First-principles data

Cd2SSe in I212121, neutral Se vacancy (site 1 of 2), 32-atom cell
functional: hybrid DFT (HSE06)
calculated widest gap near the Fermi level: 1.573 eV
calculated gap between filled and empty levels: 1.573 eV

GaS in R-3m, Bi substituting for S, 1 in 26
functional: MS-PBEl
calculated widest gap near the Fermi level: 1.591 eV
calculated gap between filled and empty levels: 0.000 eV
experiment: GaS (3-layer polytype, R-3m): band gap 2.55 eV (film, room-temperature photoluminescence)

HfCs2BrI5 in No. 107, neutral H interstitial, cell size N_atoms = 36
functional: DFT (PBEsol)
calculated widest gap near the Fermi level: 2.049 eV
calculated gap between filled and empty levels: 0.000 eV

Cd15MnAs32 in No. 23
functional: r2SCAN+rVV10
calculated widest gap near the Fermi level: 0.594 eV
calculated gap between filled and empty levels: 0.594 eV